r2SCAN+rVV10 run on β-MoB (Cmcm) (remark: doubtful: it includes the strain energy of another functional's geometry) finished: energy of formation = -0.52 eV/atom; vs experiment: MoB (I41/amd): formation enthalpy -103.9 kJ/mol (powder, 298 K)